DFT results

When Hf3CN2 (Immm) is calculated with PET-MAD-S 1.6 (machine-learned potential), the formation energy is -1.71 eV per atom. We ran GGA-PBEsol on the (100) face of BrClTi (P4/nmm) (slab thickness = 4.6 Å) (remark: doubtful: it includes the strain energy of another functional's geometry) and found that its surface energy γ is 0.26 J/m². We ran GGA-PBE on Li3PS3Se (Cm) (remark: doubtful) and found that its harmonic mean of the directional hole effective masses is 1.449 m_0. When Ga4Al2P3SbAs2 (Cm) is calculated with MACE-MPA-0 (machine-learned potential), the incompressibility is 74 GPa. We ran PET-MAD-S 1.6 (machine-learned potential) on ordered In0.4Ga0.2Al0.4Sb (R3m) and found that its formation energy is -0.23 eV per atom. We ran MACE-MPA-0 (machine-learned potential) on ordered Mg0.8Zn0.2O (Immm) and found that its atomic volume is 9.7 Å³ per atom. We ran LAK on the N_S defect (next to 5 Zr) in ordered Hf0.25Zr0.75SiS (I4mm) (on 1 of 8 sublattice sites) (remark: doubtful: it includes the strain energy of another functional's geometry) and found that its energy of substitution is 1.91 eV. When the In_Si defect (site 1 of 2) in ordered Ge0.25Si0.75O2 (P2/m) (on 1 of 12 sublattice sites) is calculated with r2SCAN meta-GGA, the computed largest energy gap near the Fermi level is 4.499 eV and the computed energy gap between occupied and unoccupied states is 0.000 eV. When ordered CdSe0.75Te0.25 (P3m1) is calculated with r2SCAN meta-GGA, the cell parameter a is 4.417 angstrom and the unit-cell edge length c is 14.42 angstrom. We ran revTPSS on InMgNi2 (I4/mmm) and found that its DOS near EF (about ±0.4 eV) is 0.588 states/eV per atom. As measured, CdI2 (P63mc) has a smallest direct gap of 3.8 eV (at an unstated temperature, by optical reflectivity, on a single crystal). When a sheet of 24H-CdI2 (P3m1) (3 layers) is calculated with optB88-vdW, the computed min. direct gap is 2.633 eV. We ran DFT-LDA on a sheet of r-BN (R3m) (1 layer) and found that its effective mass of electrons is 0.92 m_0. We ran PET-MAD-S 1.6 (machine-learned potential) on the (110) surface of ScInN2 (P4/mmm) (4.5 Å film) and found that its surface energy γ is 1.09 J/m². When Ga2InP3 (Cmc21) is calculated with GGA-PBEsol, the formation energy is -0.31 eV per atom. When RhCoAl2 (P4/mmm) is calculated with r2SCAN meta-GGA, the cell parameter a is 2.920 angstrom and the unit-cell edge length c is 5.771 angstrom. When NaLiSr6Ir2O12 (R32) is calculated with MACE-MPA-0 (machine-learned potential), the Voigt–Reuss–Hill shear modulus is 45.26 GPa, the Young's modulus (Voigt–Reuss–Hill average) is 117.0 GPa, the maximum zone-centre vibrational frequency of the computational cell is 603.7 cm-1, the formation energy referenced to the R-3c phases of LiSr3IrO6 and NaSr3IrO6 is 1.023 meV/atom, the polycrystalline Poisson's ratio ν (Hill average) is 0.293 and the longitudinal wave velocity of the polycrystalline aggregate is 5.086 km s⁻¹.